Computed values

lithium scandate in R-3m by PBEsol => B<sub>0</sub> 115 GPa
Ge2SbInTe5 in P3m1, P3m1 order with 10% unlike pairs by HSE06 => calculated energy band gap 0.00 eV
CsYCoF<sub>6</sub> in P2<sub>1</sub>/m by r2SCAN => maximum local spin moment 2.710 μB
L12 Pd<sub>3</sub>Fe in Pm-3m by PBE => atomic volume 14.7 Å³/atom
Co<sub>3</sub>NiSiSn in P3m1 by PBE => electronic density of states near the Fermi level (within about 0.2 eV) 0.995 states/eV per atom, spin polarization near the Fermi level -33.60 %, maximum local spin moment 0.685 μB
NaAgH<sub>2</sub>O<sub>2</sub> in Pm by SevenNet-l3i5 (machine-learned potential) => atomic volume 11.6 Å³/atom
VSnS<sub>4</sub>, isolated sheet, isotropic in-plane strain of -2% by HSE06 (remark: doubtful: this k-mesh is coarse for a metal) => vacuum work function 6.35 eV
Hg<sub>2</sub>BrI in I4mm by SevenNet-0 (machine-learned potential) => atomic volume 38.3 Å³/atom
La<sub>2</sub>RuAlO<sub>6</sub> in P4/mmm, 6 GPa by PBEsol => unit-cell parameter a 3.819 angstrom, c lattice constant 7.636 angstrom, crystallographic density D<sub>x</sub> 7.483 g/cm³, average distance from each atom to its closest neighbor 2.042 angstrom, minimum first-shell distance around Al 1.834 angstrom, maximum first-shell bond length around aluminum 1.909 angstrom
Li<sub>2</sub>TaSbO<sub>6</sub> in R3 by vdW-DF-cx => modulus of rigidity (Hill average) 97.53 GPa, VRH-averaged elastic modulus E 235.1 GPa, c<sub>11</sub> 243.0 GPa, c<sub>12</sub> 48.83 GPa, c<sub>13</sub> 89.33 GPa
Ag3PO4 in P-43n by PBE => atomic volume 14.2 Å³/atom; vs measured: volume = 13.68 Å³/atom (diffraction)
Mo4GaSe4S4 in Cm by HSE06 => net spin moment 0.08 μB per atom